First-principles data

NiBaSe3 (space group P63/mmc, no. 194) by PET-OMAD-S (machine-learned potential) → volume 22.8 Å³/atom
K4Na2SbBi (space group P-6m2, no. 187), -3.6% axial strain in the [1-100] direction by HSE06 hybrid DFT → volume 38.0 Å³/atom
Mn2VSi (space group P4/mmm, no. 123), biaxially strained by -1.5% in the (001) plane by WC → volume 11.0 Å³/atom
MgCoPb (space group P4/nmm) by r2SCAN meta-GGA → volume 18.8 Å³/atom
TaTiVC3 (space group Imm2, no. 44) by DFT (PBEsol) → volume 9.9 Å³/atom
Fe2C (space group I4/mcm), at 12 GPa by DFT (PBEsol) → volume 8.1 Å³/atom
AgSr2Sb (space group Fm-3m, no. 225) by r²SCANh → volume 31.3 Å³/atom
CmPt2 (space group Fd-3m, no. 227), under 6 GPa by DFT (PBEsol) → volume 17.9 Å³/atom
CsTaI6 (space group C2/m) by vdW-DF-C09 → volume 41.1 Å³/atom
MgCd3S2Te2 (space group R3m, no. 160) by MACE-MPA-0 (machine-learned potential) → volume 30.8 Å³/atom
Mo4WSi3 (space group I4/mcm, no. 140) by PET-OMat-S (machine-learned potential) → volume 14.5 Å³/atom
chalcopyrite InCuTe2, biaxially strained by +1% in the (001) plane by r2SCAN meta-GGA → volume 30.6 Å³/atom; vs experiment: unstrained InCuTe2 (I-42d): volume 29.33 Å³/atom (diffraction)